Computed values

Task: estimate the HSE06@PBE result for a two-dimensional (2D) nanosheet of tetragonal O₄PbSn₃ (No. 99) (3-layer slab) (remark: doubtful).
Answer: electron affinity 2.57 eV

Task: estimate the HSE06@PBE result for a two-dimensional (2D) nanosheet of monoclinic Ga₂In₂SSe₃ (No. 8) (1 monolayer) (remark: doubtful).
Answer: electron affinity 4.10 eV

Task: estimate the LDA result for a two-dimensional (2D) nanosheet of hexagonal InS (No. 187) (1 monolayer).
Answer: electron affinity 4.85 eV

Task: estimate the HSE06@PBE result for a (100) slab of tetragonal FPPbZn (No. 129) (t_film = 5.9 Å).
Answer: electron affinity 3.87 eV

Q: What does PBEsol give for the (11-20) surface of Ga2PSb (P3m1) (4.1 Å film)?
A: The electron affinity is 3.88 eV.

Q: What does PBE give for a (112̄0) slab of trigonal Cd₂IP (No. 156) (t_film = 4.3 Å)?
A: The electron affinity is 3.18 eV.

Task: estimate the r2SCAN+D3(BJ)-ATM result for a (112̄0) slab of hexagonal O₂Ti (No. 180) (t_film = 9.5 Å).
Answer: electron affinity 4.16 eV
As measured, O2Ti (rutile, P42/mnm) has an electron affinity of 3.9 eV (approximate).

Task: estimate the r2SCAN result for a neutral Se vacancy in a sheet of Sn2S3Se (36-atom cell).
Answer: electron affinity 5.12 eV

Task: estimate the PBE result for a (010) slab of orthorhombic O₅Ta₂ (No. 65) (t_film = 13.1 Å).
Answer: electron affinity 4.61 eV
Experiment gives O5Ta2 (phase not stated) an electron affinity of 3.3 eV.

Q: What does HSE03 give for a sheet of BiSbSeTe2 (P2/m) (1 layer)?
A: The electron affinity is 4.39 eV.

Q: What does PBE+D3(BJ) give for a (010) slab of monoclinic Cu₂S₃Sn (No. 9) (t_film = 11.4 Å)?
A: The electron affinity is 4.81 eV.

Task: estimate the PBEsol result for a (112̄0) slab of rhombohedral ordered InP₀.₅As₀.₅ (No. 160) (t_film = 8.5 Å).
Answer: electron affinity 4.03 eV

Q: What does PBEsol give for a two-dimensional (2D) nanosheet of Br₂Ge?
A: The electron affinity is 4.15 eV.

Task: estimate the r2SCAN result for a two-dimensional (2D) nanosheet of ε-InSe (1 monolayer).
Answer: electron affinity 4.25 eV
Experiment gives InSe (layered, R3m) an electron affinity of 4.45 eV (few layers).

Task: estimate the PBE result for a (110) slab of orthorhombic HfReS₂Te₂ (No. 44) (t_film = 10.5 Å).
Answer: electron affinity 4.42 eV

Task: estimate the LDA result for a (112̄0) slab of trigonal BeO₂Zn (No. 156) (t_film = 5.9 Å).
Answer: electron affinity 3.61 eV

Q: What does HSE06@PBE give for a (100) slab of orthorhombic GaLiSSe (No. 31) (t_film = 3.9 Å)?
A: The electron affinity is 3.27 eV.

Task: estimate the PBE0@PBE result for the (0001) surface of hexagonal Li3Sb (P63/mmc) (12.5 Å film).
Answer: electron affinity 1.82 eV
Measurements on Li3Sb (hexagonal, P63/mmc) find an electron affinity of 2.9 eV (n-type photocathode).

Task: estimate the PBE result for a (112̄0) slab of rhombohedral Cs₂FH (No. 166) (t_film = 6.6 Å).
Answer: electron affinity 0.86 eV

Task: estimate the PBE result for a (112̄0) slab of trigonal ordered ZnSe₀.₅Te₀.₅ (No. 156) (t_film = 4.2 Å).
Answer: electron affinity 3.14 eV

Q: What does PBEsol give for the (100) surface of Si5C3Ge2 (C2) (15.3 Å film)?
A: The electron affinity is 4.34 eV.

Task: estimate the HSE06@PBE result for a (100) slab of monoclinic B₂MgO₆Sr₂ (No. 12) (t_film = 4.0 Å).
Answer: electron affinity 1.29 eV

Task: estimate the HSE06@PBE result for a (101̄0) slab of wurtzite CdSe (No. 186) (t_film = 7.5 Å).
Answer: electron affinity 4.11 eV
Experiment gives CdSe (P63mc) an electron affinity of 4.87 eV (photoemission ionisation energy minus band gap).

Task: estimate the PBE0@PBE result for a sheet of monoclinic GaTe (C2/m) (2 layers).
Answer: electron affinity 3.11 eV